First-principles data

Calculations on SrCaCu(PO4)2 [P-1] with r2SCAN+U yield a ΔE$_f$ of -2.75 eV atom⁻¹.
With r²SCAN, we obtain for the hafnium tungsten molybdenum boride Hf$_3$W$_2$MoB$_4$ [Amm2, no. 38] a net magnetization of 0.00 μ_B/atom.
Calculations on the (103) surface of Cr3AlB4 [Pmmm] with r²SCAN yield a γ$_{surf}$ of 2.07 J/m^2.
With r2SCAN, from the Fermi surface, we obtain for intermetallic Er$_2$Ni$_2$In [P4/mbm, no. 127] a mean intraband plasma frequency of 3.93 eV.
Calculations on ZrGeTe4 [Cmc21] with r2SCAN+rVV10 yield a highest principal lattice thermal conductivity (LTC) at 300 K from an r2SCAN phonon BTE calculation of 7.42 W/m-K.
Calculations on Y6Ag2In [Immm] with r²SCAN yield a ΔE$_f$ of -0.28 eV atom⁻¹.
Calculations on the potassium copper arsenide KCu$_4$As$_2$ [R$\bar{3}$m, no. 166] with r2SCAN+rVV10 yield a bulk elastic modulus of 65 GPa.
With r²SCAN, we obtain for intermetallic MnGa$_2$ [P4/mmm, no. 123] a ΔE$_f$ of -0.16 eV atom⁻¹.
Calculations on intermetallic Mg$_3$Ni$_4$Al$_2$ [P$\bar{3}$m1, no. 164] with r²SCAN (remark: the magnetic order is undecided) yield a largest site-resolved magnetic moment of 0.24 Bohr magnetons, a net magnetization of 0.00 T, a magnitude of the spin polarization at the Fermi level of 0.00 % and a magnetic energy difference ΔE = E$_{other}$ − E$_{FM}$ (lowest-energy other order) of -1 meV per magnetic atom.
Calculations on the calcium cadmium oxide CaCdO$_2$ [R$\bar{3}$m, no. 166] with r²SCAN yield a highest principal lattice thermal conductivity (LTC) at 300 K from an r2SCAN phonon BTE calculation of 9.59 W/m-K and a r2SCAN isotope effect P = (κ$_{pure}$ − κ$_{nat}$)/κ$_{nat}$ on the lattice thermal conductivity at 300 K of 1.84 %.
With r2SCAN, with HSE06's ε∞, we obtain for Gd5Y3O12 [I212121] a highest Γ-point phonon frequency including LO–TO splitting of 608 cm⁻¹.
With r²SCAN, we obtain for triclinic CaGe$_2$O$_5$ an electronic contribution to the dielectric constant from r2SCAN of 3.54.
Calculations on the zinc indium chloride ZnInCl$_3$ [P1, no. 1] with HSE yield a calculated band-gap energy of 4.12 eV.
With r²SCAN, we obtain for a La(IO$_3$)$_3$(20$\bar{1}$) slab [Cc, no. 9] (remark: perhaps lowered by a distortion) a γ$_{surf}$ of 0.55 J/m^2.
Calculations on VCo [Fd-3m] with r²SCAN yield a largest site-resolved magnetic moment of 1.56 Bohr magnetons, a net magnetization of 0.86 T, a magnitude of the spin polarization at the Fermi level of 3 % and a magnetic energy difference ΔE = E$_{other}$ − E$_{FM}$ (lowest-energy other order) of 10 meV per magnetic atom.
With Boltzmann equation in r2SCAN, we obtain for CsCu2TaSe4 [Ama2] (temperature: 300) an average lattice thermal conductivity at 300 K (r2SCAN) of 0.674 W/m-K, a minimum over directions of the lattice thermal conductivity κ$_l$ at 300 K from r2SCAN Boltzmann transport of 0.25 W/m-K, a highest-to-lowest directional ratio of lattice thermal conductivity κ$_l$ at 300 K obtained by solving the BTE with r2SCAN force constants of 4.61, a ⟨Γ/ω⟩ (phonon BTE, r2SCAN, 300 K) of 2.62 % and a wave-like tunneling fraction of the lattice thermal conductivity at 300 K from the Boltzmann transport equation with r2SCAN of 10.20 %.
Calculations on IrAs$_3$O$_9$ [C2/c, no. 15] with time-dependent r2SCAN yield a main EELS peak energy (TDDFT) of 24.3 eV.
Calculations on SrCu$_2$GeSe$_4$ [Ama2, no. 40] with r2SCAN, Reuss's bound at 300 K yield a Reuss bulk modulus K$_R$ at 300 K (r2SCAN) of 42.8 GPa.
Calculations on Tb2RhIr [Fm-3m] with r²SCAN yield a density of 12.75 g cm⁻³, an energy above the lowest-energy combination of other phases of -9 meV/atom and a DOS at the Fermi level of 0.36 per eV per atom.
With r²SCAN, we obtain for the scandium iron silicide Sc$_2$FeSi$_2$ [C2/m, no. 12] a G-modulus of 79 GPa and an E-modulus of 191 GPa.
Calculations on the zinc cobalt fluoride ZnCoF$_6$ [R$\bar{3}$, no. 148] with r2SCAN+U yield a ΔE$_f$ of -2.07 eV atom⁻¹.
In the lab, LiF (Fm-3m) shows a highest zone-centre phonon of 305.2 cm⁻¹. With r2SCAN0, we obtain for lithium fluoride (remark: without LO-TO splitting) a highest optical phonon frequency at Γ of 327 cm⁻¹.
Calculations on chalcopyrite CuBSe$_2$ with the Wannier-Mott model (on r2SCAN's masses and permittivity) yield a Wannier–Mott exciton Rydberg energy Ry* of 0.036 eV and a Wannier-Mott exciton radius of 22.9 Å.
Calculations on Ag$_7$Te$_3$S [R3m, no. 160] with r2SCAN+rVV10 yield a calculated band-gap energy of 0.00 eV.
In experiments on K2O (Fm-3m), the density is 2.3 g/cm³ (cubic) and the cohesive energy is 2.73 eV per atom (atomization enthalpy at 298 K, from measured heats, thermochemical cycle). Calculations on antifluorite dipotassium oxide with r²SCAN yield a density of 2.43 g cm⁻³, an energy above the lowest-energy combination of other phases of -194 meV/atom and a cohesive energy of the solid of 2.68 eV atom⁻¹.
With r²SCAN, we obtain for intermetallic MnCo$_4$Ga$_5$ [P4/mmm, no. 123] a bulk elastic modulus of 153 GPa.
With r²SCAN, we obtain for SrSnP [P4/nmm] a net magnetization of 0.00 μ_B/atom.
With r²SCAN, we obtain for MnCo2Al4 [I4/mmm] a G-modulus of 89 GPa and an E-modulus of 217 GPa.
Calculations on the zirconium rhodium boride ZrRh$_3$B [Pm$\bar{3}$m, no. 221] with r²SCAN yield a ΔE$_f$ of -0.80 eV atom⁻¹.
Calculations on the (210) surface of ScPdP [Pnma] with r²SCAN yield an ionization potential (IP) of 3.93 eV.
Calculations on Ba$_2$Mg(BO$_3$)$_2$ [R$\bar{3}$m, no. 166] with HSE yield a net magnetization of 0.00 μ_B/atom.
Calculations on Dy1 Fe2 Si2 [I4/mmm] with r²SCAN yield a bulk elastic modulus of 132 GPa.